DFT results

| crystal | space group | system | theory | remark | highest Γ-point phonon frequency [cm⁻¹] | experimental value |
|---|---|---|---|---|---|---|
| hexagonal tungsten disulfide | P63/mmc, no. 194 | under biaxial strain of -3% in the (0001) plane, other dimensions fixed | PBE+D3(BJ) | without LO-TO splitting | 452 | unstrained WS2 (P63/mmc): highest zone-centre phonon 438.3 cm⁻¹ (powder, 300 K, infrared reflectance) |
| cubic mercury telluride | F-43m, no. 216 | - | SCAN | without LO-TO splitting | 92 | HgTe (zinc blende, F-43m): highest zone-centre phonon 116 cm⁻¹ (film, 1.5 K, resonant Raman scattering) |
| monoclinic Ag3 Cu3 Sn2 | Pm, no. 6 | - | PET-OMAD-S (machine-learned potential) | without LO-TO splitting | 191 | - |
| wurtzite zinc sulfide | P63mc, no. 186 | +2.25% uniaxial deformation along [0001] | Stillinger-Weber (force field) | without LO-TO splitting | 472 | unstrained ZnS (F-43m): highest zone-centre phonon 278 cm⁻¹ (at 16 K, by Raman scattering) |
| t-tellurium | - | - | r2SCAN+D3(BJ) | without LO-TO splitting | 138 | highest zone-centre phonon 141 cm⁻¹ (Raman at room temperature) |
| cubic Na1 Zn2 | Fd-3m, no. 227 | at a pressure of 2.5 GPa | DFT-PBE | doubtful; without LO-TO splitting | 202 | - |
| orthorhombic As1 Os1 P1 | Pmn21, no. 31 | - | MACE-MPA-0 (machine-learned potential) | without LO-TO splitting | 408 | - |
| orthorhombic N4 Nb1 Zr3 | Cmmm, no. 65 | +2.25% shear, axes [001] and [010] | PET-MAD-S 1.6 (machine-learned potential) | without LO-TO splitting | 505 | - |
| TiS | P-6m2 | -1% uniaxial strain along [0001] | GFN1-xTB (tight binding) | without LO-TO splitting | 295 | - |
| AgCuPdAl | F-43m | - | PET-MAD-S 1.6 (machine-learned potential) | without LO-TO splitting | 250 | - |
| orthorhombic ordered Mg0.5Zn0.5Se0.5Te0.5 | Pmm2, no. 25 | under biaxial strain of +1.5% in the (001) plane, other dimensions fixed | PET-OMat-S (machine-learned potential) | without LO-TO splitting | 259 | - |
| rhombohedral N8 Sn3 Zr3 | R-3m, no. 166 | - | SevenNet-0 (machine-learned potential) | without LO-TO splitting | 729 | - |
| C1 Ge2 O2 | - | freestanding sheet, -3% equibiaxial in-plane strain | DFT-PBEsol | without LO-TO splitting | 869 | - |
| stannite-type CuZn2InSe4 | - | at a pressure of 2 GPa | PET-MAD-S 1.6+D3(BJ) (machine-learned potential) | without LO-TO splitting | 233 | - |
| orthorhombic C6 Nb5 Ta1 | Pmm2, no. 25 | - | PET-OMAD-S (machine-learned potential) | without LO-TO splitting | 608 | - |
| SbSe3 | P4/mmm | +1.8% shear strain between [001] and [100] | DFT-PBEsol | without LO-TO splitting | 119 | - |